DFT results

* intermetallic Mn2ZnAl [P4/mmm]: PBEsol density of states within about 0.2 eV of the Fermi level 0.692 states/eV per atom, mean Fermi velocity 3.665 10⁵ m/s, spin polarisation near the Fermi level -47.71 %, shear modulus (Hill average) 78.59 GPa, Young's modulus (Hill average) 197.0 GPa, elastic constant C11 259.5 GPa
* WTiO4 [Imm2], (100) surface, 8.0 Å film: r²SCAN (remark: doubtful) work function 3.9 eV
* CGeSi2 [P3m1], (11-20)-oriented surface, 8.7 Å thick: PBE mean distance to the nearest neighbour 2.067 Å, distance between the film's outermost nuclei 8.858 Å, shortest distance between two atoms 1.760 Å
* polar orthorhombic O2Zr, (100)-oriented surface, 5.3 Å thick: r2SCAN+rVV10 (remark: doubtful: the cells may differ in a second way, such as a distortion that only some of them made, so their differences needn't come from the stated change) electron affinity 3.5 eV [observed: O2Zr (phase not stated): electron affinity 2.5 eV]
* HfZr3O8 [Pmm2], neutral Hf-on-Zr antisite (site 1 of 2), 24-atom cell: rSCAN theoretical widest gap near the Fermi level 4.723 eV, theoretical gap between filled and empty levels 4.723 eV
* cadmium magnesium chloride (CdMgCl4) [C2/m], sheet, 3 layers thick: PBE+D3(BJ) electron affinity 3.8 eV
* chalcopyrite MgSiN2 [I-42d], neutral Si vacancy, 32-atom cell: MS2 net spin moment of the cell 4 μB, largest spin moment on one atom 0.562 μB
* ilmenite KO3Sb: PBEsol volume 15 Å³ per atom [observed: volume 15.11 Å³/atom (diffraction)]
* CsCl-type CoSi, (110)-oriented surface, 11.7 Å thick: WC (remark: doubtful: it includes the strain energy of another functional's geometry) surface energy 1.0 J/m²
* L12 Ir3V, (111)-oriented surface, 8.8 Å thick: rev-vdW-DF2 work function 5.6 eV
* magnesium zinc sulfide (Mg2Zn3S5) [R3m], lithium atom occupying a magnesium lattice site (site 2 of 2), 1-in-8 replacement: AM05 (remark: doubtful: it includes the strain energy of another functional's geometry) substitution energy 1.9 eV
* Janus SnSSe [P3m1], sheet, 3 layers: HSE06@PBE (remark: doubtful) electron affinity 4.9 eV
* ZrSnS2TeSe, sheet: PBEsol energy of formation -0.8 eV per atom
* aluminum indium nitride (AlInN2) [P4/mmm]: PBE energy of mixing from AlN and InN in the Fm-3m structure 296.5 meV/atom
* tungsten hafnium tin sulfide (W2HfSnS8) [Pmm2]: PBE+D3(BJ) energy of formation -0.8 eV per atom
* Sc3Ga2N5 [C2/m]: LDA lattice constant a 9.612 Å, lattice constant b 4.400 Å, lattice constant c 6.741 Å, density 5.541 g/cm³, mean distance to the nearest neighbour 2.097 Å, β of the conventional cell 133.6 °